Crystal & Space group & Case & Method & Remark & Result & measured \\
\hline
ordered Sb$_2$S$_{1.5}$Se$_{1.5}$ & #6 & uniaxial [010] strain of -0.5% & r2SCAN+D3(BJ) & - & electron effective mass 0.39 m0 & - \\
IrSi & #198 & fixed NiSi cell & r2SCAN+rVV10 & - & computed band gap E$_g$ 0.00 eV & - \\
ScSi$_2$NbTe$_8$ & #8 & uniaxial [010] strain of -1.5% & PET-MAD-S 1.6 (machine-learned potential) & - & cell volume per atom 29.3 Å³ per atom & - \\
AlPO$_4$ & #82 & - & MACE-MPA-0 (machine-learned potential) & - & cell volume per atom 16.4 Å³ per atom & volume 12.94 Å³/atom (diffraction) \\
InAlO$_3$ & #167 & - & PBE & - & computed minimum vertical band gap 2.195 eV & - \\
Fe$_7$Co$_5$Ni$_2$ & #10 & under biaxial strain of +1% in the (001) plane & PBEsol & - & net magnetic moment μ 2.05 μB per atom & - \\
Zr3TiSe8 & P-43m & - & PBE & - & computed band gap E$_g$ 0.28 eV & - \\
zinc-blende GaAs & #216 & under biaxial strain of +2% in the (110) plane & PBE & - & elastic strain energy 7.641 meV/atom; mean biaxial stress (tension positive) 2.518 GPa & - \\
Co$_4$NiSi$_{10}$ & #12 & uniaxial [010] strain of -1.2% & optB88-vdW & - & cell volume per atom 13.1 Å³ per atom & - \\
TiWRuCu & #99 & fixed TiWAgCu cell & PBEsol & - & computed band gap E$_g$ 0.00 eV & - \\
ordered PdGe$_{0.5}$Si$_{0.5}$ & #31 & under biaxial strain of -2% in the (010) plane & PBEsol & - & first-shell Si bond distance (max.) 2.876 Å; out-of-plane strain ε$_⊥$ for the (010) orientation 2.451 % & - \\
ZrNbN$_2$ & #123 & - & PBEsol & without LO-TO splitting & highest Γ-point phonon frequency 535 cm⁻¹ & - \\
Ge$_2$ScSb$_3$Se$_8$ & #21 & - & PET-OMat-S (machine-learned potential) & - & ΔE$_f$ -0.38 eV atom⁻¹ & - \\
LiBiI4 & Imma & - & PBE+D3(BJ) & doubtful & direction-averaged hole mass m$_h$ (harmonic mean) 0.787 m0 & - \\
ordered Ge$_{0.5}$Sn$_{0.5}$S$_{1.5}$Se$_{0.5}$ & #156 & - & rVV10 & - & ΔE$_f$ -0.32 eV atom⁻¹ & - \\
CoGe$_2$ & #64 & uniaxial [010] strain of +0.5% & PBEsol & - & density of electronic states g(E) within roughly 0.4 eV on either side of the Fermi level 0.409 states/eV per atom; elastic strain energy 0.197 meV/atom; uniaxial normal stress (compression negative) 1.026 GPa & - \\
Al$_3$NAsSb & #156 & - & r2SCAN & - & density 3.984 g/cm3; average nearest-neighbour interatomic distance 2.228 Å; cell parameter a 3.816 Å; c 9.640 Å; average distance from the N site to its 4 nearest neighbors 2.156 Å & - \\
Sr$_3$PCl$_3$ & #221 & - & r2SCAN & - & electron effective mass 0.43 m0 & - \\
Ta4NbWCN5 & Pm & +1.5% uniaxial strain along [010] & PBE & - & cell volume per atom 11.6 Å³ per atom & - \\
AgCuAl & #156 & - & PBEsol & doubtful: the k-mesh, or the interpolation on it, may be too coarse & density of electronic states g(E) within roughly 0.2 eV on either side of the Fermi level 0.295 states/eV per atom & - \\
NiCoIn & #156 & - & SevenNet-0 (machine-learned potential) & - & cell volume per atom 13.9 Å³ per atom & - \\
HgGeSb$_2$ & #160 & - & PBEsol & - & ΔE$_f$ 0.16 eV atom⁻¹ & - \\
CuAl$_3$ & #12 & - & r2SCAN & - & cell parameter a 8.991 Å; lattice constant b 2.795 Å; c 4.753 Å; density 4.093 g/cm3; average nearest-neighbour interatomic distance 2.661 Å; lattice angle β of the conventional cell 101.0 deg & - \\
FeCoB$_2$ & #31 & under biaxial strain of -0.5% in the (010) plane & revPBE & - & density of electronic states g(E) within roughly 0.2 eV on either side of the Fermi level 0.573 states/eV per atom; degree of spin polarisation around E$_F$ -64.71 %; maximum local spin moment 1.298 μ_B; elastic strain energy 0.474 meV/atom; mean biaxial stress (tension positive) -2.062 GPa & - \\
CuInO$_2$ & #156 & - & PBEsol & - & density of electronic states g(E) within roughly 0.2 eV on either side of the Fermi level 0.423 states/eV per atom; mean Fermi speed 1.964 10⁵ m/s & - \\
KLaRuO4 & I4mm & +4.5% biaxial strain in the (001) plane & PBEsol & - & cell volume per atom 14.1 Å³ per atom & - \\
TiCoNi$_2$Al$_2$ & #156 & under biaxial strain of +3% in the (0001) plane & MACE-MPA-0 (machine-learned potential) & - & cell volume per atom 12.9 Å³ per atom & - \\
pyrite-type TiO2 & Pa-3 & at 8 GPa & PBEsol & - & computed band gap E$_g$ 1.44 eV & TiO2 (phase not stated) at ambient pressure: band gap 3.0 eV (bulk) \\
MnIrIn$_2$ & #225 & at 3 gigapascals & TPSS & - & net magnetic moment μ 1.01 μB per atom & - \\
BiBO3 & Pnma & at 3 GPa & MACE-MPA-0 (machine-learned potential) & - & cell volume per atom 11.9 Å³ per atom & BiBO3 (P21/c) at ambient pressure: volume 13.07 Å³/atom (diffraction) \\
ordered MoS$_{0.5}$Se$_{1.5}$ & - & free-standing 2D crystal & LDA & - & lowest optical-branch frequency at the BZ center (negative for an imaginary mode) 117.1 cm⁻¹ & - \\
ordered Mg$_{0.25}$Zn$_{0.75}$S & #156 & under biaxial strain of +1% in the (0001) plane & PBEsol & - & cell parameter a 3.870 Å; c 12.51 Å; density 3.567 g/cm3; average nearest-neighbour interatomic distance 2.340 Å; shortest S–neighbor distance in the first coordination shell 2.322 Å; first-shell S bond distance (max.) 2.457 Å & - \\